Compound	Symmetry	Method	Volume [Å³/atom]	experiment
double perovskite Sr2MgMoO6	#87	r²SCAN+rVV10	12	Sr2MgMoO6 (P-1): volume = 12.27 Å³/atom (diffraction)
VCrNiAl7	#139	r2SCAN	14	-
ZrVSi	Pnma	PBE	16	ZrVSi (P4/nmm): volume = 16.41 Å³/atom (diffraction)
Ti2O3	C2/m	r2SCAN	11	Ti2O3 (R-3c): volume = 10.44 Å³/atom (diffraction)
Lu3AlO6	#36	r2SCAN	12	-
MnVO3	#1	r2SCAN	10	-
KPt2Se3	R-3m	rev-vdW-DF2	25	-
LiCuMgS2	#10	r²SCANh	16	-